Simulation summary

When spinel CdCr₂O₄ is calculated with SCAN, the average volume per atom is 11.3 A^3/atom. Experiment gives it a volume of 11.34 Å³/atom (diffraction).

When NaCl-type CsF is calculated with PBE0, the static dielectric constant ε0 is 10.1. When it is measured, the static permittivity is 8.08 (NaCl structure, 300 K).

When Ti₃AlC₂ MAX phase is calculated with rev-vdW-DF2 (remark: without LO-TO splitting), the highest Γ-point phonon frequency is 663 cm^-1. In the lab, Ti3AlC2 (P63/mmc) shows a highest zone-centre phonon of 663 cm⁻¹ (by Raman scattering).

We ran MS2 on K₂PdSe₁₀ (#55) and found that its average volume per atom is 30.1 A^3/atom.

When NaBO₂ (#167) is calculated with GGA-PBEsol, the average volume per atom is 10.9 A^3/atom. In experiments on NaBO2 (R-3c), the volume is 11.08 Å³/atom (diffraction).

We ran HSE on beta-BeI₂ (remark: it relaxed far from the starting structure) and found that its average volume per atom is 37.7 A^3/atom. Measurements on it find a volume of 33.01 Å³/atom (diffraction).

When DyFeO3 (Pnma) is calculated with GGA-PBEsol (remark: 4f levels left out), the calculated E_gap is 0.34 eV. Measurements on DyFeO3 (Pnma) find a band gap of 2.1 eV (nanostructure).

When hcp Cd is calculated with AM05, the longitudinal wave velocity vl is 3.17 km/s, the transverse sound velocity vt is 1.72 km/s and the Debye temperature TD is 199 K. When it is measured, the longitudinal speed of sound is 2.8 km/s, the transverse speed of sound is 1.5 km/s (polycrystal, 293 K) and the Debye temperature is 168 K (from elastic constants).

We ran BLYP on KH₃Se₂O₆ (#60) and found that its calculated E_gap is 4.62 eV. Experimentally, it has an optical gap of 4.88 eV (single crystal, 293 K, optical absorption edge).

When Ba₂Cu₃O₄Cl₂ (#139) is calculated with r2SCAN+D4, the average volume per atom is 19.1 A^3/atom. Measurements on it find a volume of 19.10 Å³/atom (diffraction).

We ran HSEsol on langasite-type Ca₃Ga₃TaSi₂O₁₄ and found that its calculated direct gap Eg^dir is 6.02 eV.

We ran GGA-PBEsol on hauerite (MnS₂) (#205) and found that its magnetic moment per atom is 0.34 Bohr magnetons per atom.

When Tl₃TaS₄ (#217) is calculated with PBE0, the calculated E_gap is 3.96 eV. Experiment gives Tl3TaS4 (I-43m) a band gap of 2.7 eV (optical absorption edge).

We ran B3LYP on CrOCl (#59) (remark: it relaxed far from the starting structure) and found that its calculated E_gap is 3.54 eV. Experiment gives it a band gap of 2.8 eV (bulk).

When rock-salt EuS (Fm-3m) is calculated with r²SCAN, the magnetic moment per atom is 3.50 Bohr magnetons per atom. As measured, it has a saturation moment per atom of 3.45 μB (extrapolated to 0 K).

When rock salt LaS is calculated with r²SCAN, the bulk modulus B0 is 85 GPa. When it is measured, the bulk modulus is 83 GPa (fcc).

When rutile ZnF₂ (#136) is calculated with AM05, the bulk modulus B0 is 104 GPa. Experimentally, ZnF2 (P42/mnm) has a bulk modulus of 105 GPa.

When NbFeSb (F-43m) is calculated with optB88-vdW, the longitudinal wave velocity vl is 5.64 km/s, the transverse sound velocity vt is 3.03 km/s and the Debye temperature TD is 384 K. Experiment gives NbFeSb (F-43m) a Debye temperature of 375 K (polycrystal, calorimetric, C/T vs T² fit below 11 K).

We ran LC-ωPBE on rock salt BaS (on the r2SCAN+rVV10 structure) and found that its calculated E_gap is 7.93 eV. As measured, it has a band gap of 3.81 eV (an indirect gap, at an unstated temperature).

When TiMn₂ (#194) is calculated with r2SCAN+D3, the spin moment of titanium is 0.45 Bohr magnetons and the spin moment of manganese is 2.72 Bohr magnetons.

We ran BLYP on Na5Al3F14 (P4/mnc) and found that its formation energy from the elements is -3.38 eV atom⁻¹. When it is measured, the formation enthalpy is -7581.4 kJ/mol, or -3.5716 eV/atom (chiolite, single crystal, 298.15 K, solid-electrolyte emf).

We ran r2SCANh on NaBrO₃ (#198) and found that its high-frequency dielectric constant is 2.59.

When TiN is calculated with HSE, the stiffness matrix element C33 is 649 GPa, the stiffness matrix element C44 is 187 GPa and the stiffness matrix element C66 is 187 GPa. In experiments on TiN (Fm-3m), the C44 is 163 GPa (cubic).

We ran revPBE+D3 on chalcopyrite CuInSe2 (I-42d) and found that its formation energy from the elements is -0.32 eV atom⁻¹. Experiment gives it a formation enthalpy of -200 kJ/mol, or -0.52 eV/atom.